Computed values

ordered SnS0.25Te1.75 (Pm) by rev-vdW-DF2 -> volume 32.3 Å³ per atom
Ni3MgO4 (R-3m), biaxial ε_∥ = -1.2%, (11-20) plane by PBEsol -> volume 8.7 Å³ per atom
GaAl5P6 (P31m) by r²SCAN+D3(BJ)-ATM -> volume 20.3 Å³ per atom
VNb3TaN5 (R3m), under 8 GPa by r2SCAN -> volume 10.1 Å³ per atom
MgAl3B8 (Pmmm) by PBE -> volume 8.7 Å³ per atom
TaTiCa2O6 (P4/mmm) by SevenNet-0 (machine-learned potential) -> volume 12.5 Å³ per atom
PbSn4Te5 (I4/mmm) by rSCAN -> volume 32.9 Å³ per atom
tetragonal PTO (P4mm), biaxial ε_∥ = +1.5%, (001) plane by PBE (remark: doubtful: it relaxed to a cell whose proportions differ from the given one's by over 8%) -> volume 14.0 Å³ per atom [experiment: unstrained PbTiO3 (P4mm): volume 12.63 Å³/atom (diffraction)]
monoclinic tungsten(VI) oxide (P21/c), under 2 GPa by PBE -> volume 13.7 Å³ per atom [experiment: WO3 (P21/c) at ambient pressure: volume 13.24 Å³/atom (diffraction)]
SnNiRhMn (F-43m), under 15 GPa by PBEsol -> volume 13.3 Å³ per atom
In2AgNi (C2/m) by r2SCAN -> volume 19.7 Å³ per atom
In2NP (P-4m2) by PBE+D3(BJ) -> volume 20.5 Å³ per atom
Lu2CdS4 (Fd-3m) by PBEsol -> volume 23.5 Å³ per atom [experiment: volume 23.41 Å³/atom (diffraction)]
NbP (F-43m) by PBE -> volume 21.7 Å³ per atom
bismuth(III) telluride (R-3m) by PBE+D3(BJ) -> volume 33.6 Å³ per atom [experiment: volume 33.87 Å³/atom (diffraction)]
GeHf3O8 (Pmmm) by PET-OMAD-S (machine-learned potential) -> volume 11.7 Å³ per atom